Calculated properties

Crystal  Symmetry  Functional  Remark  Result  measured
α-strontium metatantalate  -  DFT (PBE)  -  lattice parameter along the a axis 11.160 Å; lattice parameter b 7.698 Å; cell parameter along the c axis 5.666 Å  a = 11.013, b = 7.632, c = 5.621 Å (diffraction, on the paper's own axes)
cesium antimony bromide  P-3m1  rev-vdW-DF2  -  lattice parameter along the a axis 7.854 Å; cell parameter along the c axis 9.709 Å  a = 7.902, c = 9.712 Å (layered vacancy-ordered perovskite, 300 K, powder XRD)
pyrophanite (manganese titanate)  R-3  PBE+D3  D3 may have made this false  lattice parameter along the a axis 5.141 Å; cell parameter along the c axis 14.307 Å  a = 5.14, c = 14.36 Å (E2_2 (ilmenite type))
m-lithium zirconate  -  PBE+D3  -  lattice parameter along the a axis 5.296 Å; lattice parameter b 9.025 Å; cell parameter along the c axis 5.350 Å; interaxial angle β 111.18 °  a = 5.422, b = 9.022, c = 5.419 Å (neutron powder diffraction, on the paper's own axes)
Al2Fe3Si4  Cmcm  r2SCAN+D3  -  lattice parameter along the a axis 3.612 Å; lattice parameter b 12.058 Å; cell parameter along the c axis 9.924 Å  a = 3.669, b = 12.385, c = 10.147 Å (293 K, diffraction, on the paper's own axes)
V5Si3  I4/mcm  PBE0  -  lattice parameter along the a axis 9.291 Å; cell parameter along the c axis 4.671 Å  a = 9.429, c = 4.757 Å
vacancy-ordered double perovskite Cs2TeBr6  Fm-3m  vdW-DF-cx  -  lattice parameter along the a axis 10.874 Å  a = 10.869 Å (powder, synchrotron X-ray diffraction)
topaz-OH (Al2H2O6Si)  Pnma  r2SCAN+rVV10  -  lattice parameter along the a axis 8.943 Å; lattice parameter b 8.502 Å; cell parameter along the c axis 4.656 Å  -
pyrite-type manganese ditelluride  -  revPBE  -  lattice parameter along the a axis 6.921 Å  a = 6.952 Å (pyrite type)
D03 Fe3Ga  -  HSE06+D3  -  lattice parameter along the a axis 5.830 Å  a = 5.812 Å
defect chalcopyrite mercury indium selenide  -  r2SCAN0  -  lattice parameter along the a axis 5.920 Å; cell parameter along the c axis 11.611 Å  a = 5.764, c = 11.8 Å
α-potassium nitrate  -  DFT-LDA  -  lattice parameter along the a axis 5.915 Å; lattice parameter b 5.272 Å; cell parameter along the c axis 8.953 Å  a = 6.431 Å (on the paper's own axes)
chalcopyrite LiGaTe2  I-42d  HSE06+D3  -  lattice parameter along the a axis 6.184 Å; cell parameter along the c axis 11.669 Å  a = 6.338, c = 11.701 Å (chalcopyrite, 300 K, powder XRD)
Ru2Ge3  P-4c2  r2SCAN meta-GGA  -  lattice parameter along the a axis 5.736 Å; cell parameter along the c axis 9.278 Å  a = 5.67, c = 9.184 Å (diffraction)
alpha-Cd3P2  P42/nmc  r2SCANh  -  lattice parameter along the a axis 8.777 Å; cell parameter along the c axis 12.320 Å  a = 8.754, c = 12.267 Å (diffraction)
spinel cobalt chromite  -  DFT (PBE)  -  lattice parameter along the a axis 8.342 Å  a = 8.332 Å (spinel, X-ray diffraction)
O6Os2Rb  Fd-3m  vdW-DF2  -  lattice parameter along the a axis 10.363 Å  a = 10.108 Å (2 K, diffraction)
lithium azide  C2/m  rVV10  -  lattice parameter along the a axis 5.531 Å; lattice parameter b 3.292 Å; cell parameter along the c axis 4.865 Å; interaxial angle β 104.95 °  a = 5.627, b = 3.319, c = 4.979 Å (on the paper's own axes)
lanthanum sulfide  Pnma  SCAN  -  lattice parameter along the a axis 7.612 Å; lattice parameter b 4.154 Å; cell parameter along the c axis 15.909 Å  a = 7.66, b = 4.22, c = 15.95 Å (diffraction, on the paper's own axes)
CsCl-type ammonium chloride  P-43m  SCAN  -  lattice parameter along the a axis 3.811 Å  -
greenockite (cadmium sulfide)  -  DFT (PBEsol)  -  lattice parameter along the a axis 4.125 Å; cell parameter along the c axis 6.707 Å  a = 4.16, c = 6.756 Å (wurtzite)
Na2O12Se4Zn3  C2/c  PBE0  -  lattice parameter along the a axis 12.528 Å; lattice parameter b 6.719 Å; cell parameter along the c axis 14.722 Å; interaxial angle β 89.99 °  -
L12 LuPd3  -  r2SCAN meta-GGA  -  lattice parameter along the a axis 4.069 Å  a = 4.036 Å (diffraction)
cubic boron arsenide  F-43m  revPBE  -  lattice parameter along the a axis 4.833 Å  a = 4.78 Å (powder X-ray diffraction)
zircon terbium vanadate  -  LAK  -  lattice parameter along the a axis 7.188 Å; cell parameter along the c axis 6.355 Å  a = 7.166, c = 6.317 Å (zircon, powder x-ray diffraction)
pyrite-type manganese diselenide  -  PBE+U  -  lattice parameter along the a axis 6.533 Å  a = 6.43 Å (cubic)
strontium peroxide  I4/mmm  HSE06+D3  -  lattice parameter along the a axis 3.503 Å; cell parameter along the c axis 6.581 Å  a = 5.03 Å (CaC2 type, larger face-centred tetragonal cell)
YSAG (yttrium scandium aluminum garnet)  -  BLYP  -  lattice parameter along the a axis 12.524 Å  a = 12.271 Å (garnet)
spinel cadmium chromium selenide  -  BLYP  -  lattice parameter along the a axis 11.071 Å  a = 10.755 Å (spinel)
A15 IrV3  -  vdW-DF2  -  lattice parameter along the a axis 4.873 Å  a = 4.785 Å (Cr3Si type)
IrGe  Pnma  vdW-DF-cx  -  lattice parameter along the a axis 5.562 Å; lattice parameter b 3.571 Å; cell parameter along the c axis 6.248 Å  a = 5.6, b = 3.494, c = 6.287 Å (295 K, powder X-ray diffraction, on the paper's own axes)
Pb3Zr5  P63/mcm  vdW-DF3-opt2  -  lattice parameter along the a axis 8.594 Å; cell parameter along the c axis 5.828 Å  a = 8.529, c = 5.864 Å (D8_8)